Simulation summary

| Formula | Space group | Theory | Remark | Result | experiment |
|---|---|---|---|---|---|
| kieserite-type FeSO$_4$·H$_2$O | - | revTPSS | - | bulk modulus 45 GPa | bulk modulus = 45.2 GPa (high-pressure XRD) |
| calcium magnesium orthosilicate olivine | - | optB88-vdW | - | isotropic shear modulus 56.8 GPa; isotropic Young's modulus 145 GPa; isotropic Poisson's ratio 0.274; elastic constant C11 150 GPa; elastic constant C12 77.1 GPa; elastic constant C13 59.8 GPa | shear modulus = 55.2 GPa (monticellite (olivine), single crystal, 298 K, isotropic average) |
| Cs$_2$ZnSn$_3$Se$_8$ | P2$_1$2$_1$2$_1$ | LAK | - | volume 35 Å³ per atom | volume = 32.44 Å³/atom (293 K, diffraction) |
| NaSb | P2$_1$/c | RPBE | - | lattice constant a 6.925 Å; lattice constant b 6.521 Å; lattice constant c 12.790 Å; cell angle β 117.30 degrees | a = 6.8, b = 6.34, c = 12.48 Å (experimental cell quoted from Crystal Structures 1, on the paper's own axes) |
| CdCl2-type nickel iodide | - | LAK | in its own antiferromagnetic order | net magnetic moment 0.0 μB per atom | - |
| zinc-blende gallium antimonide | F$\bar{4}$3m | optB88-vdW | - | volume 30 Å³ per atom | - |
| 1T-titanium diselenide | P$\bar{3}$m1 | vdW-DF3-opt2 | the same as without the splitting, since it is a metal in vdW-DF3-opt2 | highest phonon at Γ with LO-TO splitting 298 cm⁻¹ | - |
| diopside (calcium magnesium metasilicate) | C2/c | HSEsol | - | static dielectric constant 8 | static permittivity = 8.6 (diopside) |
| Ru2MnGe | Fm-3m | vdW-DF2 | - | spin moment of Mn 3.07 μB | ordered moment = 3.8 μB (for Mn, neutron diffraction) |
| cubic Cs$_2$KMnF$_6$ | - | r2SCAN0 | - | isotropic shear modulus 19.4 GPa; isotropic Young's modulus 50.1 GPa; isotropic Poisson's ratio 0.292 | - |
| KCu4AsS4 | P21 | HSE06+D3 | - | volume 19 Å³ per atom | volume = 19.65 Å³/atom (293 K, diffraction) |
| C15 ScNi$_2$ | - | DFT (r2SCAN) | - | formation energy -0.5 eV per atom | formation enthalpy = -129 kJ/mol (give or take 0.024, by direct synthesis calorimetry) |